PBEsol0 predicts that Zn2RbBO3Br2 [R32] has a calculated smallest direct gap of 6.011 eV. Measurements on it find an optical gap of 5.79 eV (UV absorption edge).